AuSb (space group P63/mmc, hexagonal) / HSE06 hybrid DFT / density of states within about 0.2 eV of the Fermi energy: 0.342 states/eV per atom / average electron speed at the Fermi level: 8.716 10⁵ m/s
Mg2Pd3Ga (space group P-3m1) / r²SCAN-L / computed energy gap: 0.00 eV
B4P3N (space group Imm2, orthorhombic), under biaxial strain of +3% in the (010) plane / GW (G0W0@HSE06) / computed energy gap: 1.18 eV
Ga2Se2Te (space group I41md, tetragonal), under biaxial strain of +1.5% in the (100) plane / r2SCAN meta-GGA / c-axis lattice parameter: 10.99 Å / crystallographic density Dx: 4.723 g/cc / mean NN distance: 2.463 Å / shortest Te–neighbor distance in the first coordination shell: 2.565 Å / distance from Te to its farthest first-shell neighbor: 2.578 Å / (100) out-of-plane strain: -0.571 % [measured: unstrained Ga2Se2Te (I41md): a = 7.261, c = 10.72 Å (diffraction)]
ordered In0.5Ga0.5S (space group P21/m, monoclinic), +2.4% biaxial strain in (010), no Poisson relaxation / DFT-LDA / E_strained − E_unstrained: 4.072 meV/atom / mean in-plane stress (negative in compression): 1.125 GPa
hexagonal MnCoGe (space group P63/mmc) / HSE03 / computed energy gap: 0.00 eV
SrLuAuS3 (space group Cmcm) / r2SCAN meta-GGA / reciprocal of the direction-averaged inverse hole effective mass: 0.666 mₑ
ordered PbS0.5Se0.5 (space group I-42d, tetragonal) / HSE06 hybrid DFT / computed direct band gap: 1.160 eV [measured: PbS0.5Se0.5 (alloy, Fm-3m): band gap = 0.33 eV (300 K)]
SrAuP (space group P-6m2, hexagonal) / PET-OMAD-S (machine-learned potential) / cell volume per atom: 22.6 Å³ per atom
Cr6PdPtN2 (space group Fm-3m) / MACE-MPA-0 (machine-learned potential) (remark: doubtful: the cell and its end members may not have kept one structure) / mixing enthalpy with respect to Pm-3m Cr3PtN and Pm-3m Cr3PdN: -1.543 meV/atom
Ga2O3 (space group Pbcn), +2% biaxial strain in the (100) plane / r2SCAN meta-GGA / wavenumber of the lowest-lying optical phonon at the Brillouin zone centre (negative if imaginary): 129.6 cm^-1 / one-third of the trace of the high-frequency dielectric tensor: 4.275 / orientationally averaged refractive index in the long-wavelength limit: 2.067 [measured: unstrained Ga2O3 (β, C2/m): electronic permittivity = 3.57, refractive index = 1.95 (at 800 nm, approximate, anisotropy very small)]
RuCoAl (space group Cmcm, orthorhombic), under biaxial strain of +0.8% in the (001) plane / optB88-vdW / magnetic moment per atom: 0.68 μB/atom